Simulation summary

Task: estimate the r2SCAN result for Cr2GaC MAX phase (P63/mmc) (no spin).
Answer: V/N 11 Å³ per atom

Q: What does HSE06 give for Ba3Ta2O7 (No. 139)?
A: The V/N is 15 Å³ per atom.

Task: estimate the HSE06+D3 result for BaCdOTe (No. 186).
Answer: V/N 27 Å³ per atom

Task: estimate the r2SCAN result for bridgmanite (MgSiO3) (Pnma).
Answer: V/N 8 Å³ per atom
Measurements on it find a volume of 8.13 Å³/atom (diffraction).

Task: estimate the r2SCAN result for ErWN2 (Pnma).
Answer: V/N 12 Å³ per atom

Task: estimate the r²SCAN+rVV10 result for Sb3Te (No. 63).
Answer: V/N 31 Å³ per atom

Q: What does r2SCAN give for LaNi2GeSb (P4/nmm)?
A: The V/N is 19 Å³ per atom.

Task: estimate the r2SCAN result for HfTaSe (No. 129).
Answer: V/N 21 Å³ per atom

Q: What does r2SCAN give for BaLaCuS3 (Pnma)?
A: The V/N is 24 Å³ per atom.

Task: estimate the r2SCAN result for MnRh6In5 (No. 65).
Answer: V/N 16 Å³ per atom

Task: estimate the r2SCAN result for Hf32BC32 (No. 160) (spin-unpolarized).
Answer: V/N 12 Å³ per atom

Task: estimate the r2SCAN result for ZnMnO3 (R-3).
Answer: V/N 10 Å³ per atom

Task: estimate the r²SCAN+U result for CuMnO2 (No. 12).
Answer: V/N 12 Å³ per atom
In experiments on it, the volume is 11.38 Å³/atom (diffraction).

Task: estimate the r2SCAN result for MgRh3B2 (No. 191).
Answer: V/N 12 Å³ per atom

Q: What does r²SCAN+rVV10 give for Ag8Cd4Ge3IrTe12Se4 (Cm)?
A: The V/N is 30 Å³ per atom.

Q: What does r2SCAN give for KNaZnAs2O7 (No. 14)?
A: The V/N is 15 Å³ per atom.

Q: What does r2SCAN give for Zn2Sn2Sb3P (No. 5)?
A: The V/N is 29 Å³ per atom.

Q: What does r²SCAN+rVV10 give for Li2CdSiTe4 (No. 121)?
A: The V/N is 30 Å³ per atom.

Q: What does r²SCAN+U give for Zr9VO20 (No. 1)?
A: The V/N is 12 Å³ per atom.

Q: What does r2SCAN give for Ti4In3 (No. 139)?
A: The V/N is 19 Å³ per atom.

Task: estimate the PBEsol result for YbTh31 (No. 221).
Answer: V/N 30 Å³ per atom

Task: estimate the r2SCAN result for Ag16Hg8Ge7RuO32 (No. 1).
Answer: V/N 15 Å³ per atom

Task: estimate the r²SCAN+rVV10 result for TlPd2Te3 (No. 164).
Answer: V/N 26 Å³ per atom

Q: What does r2SCAN give for Ti3Si (No. 86)?
A: The V/N is 16 Å³ per atom.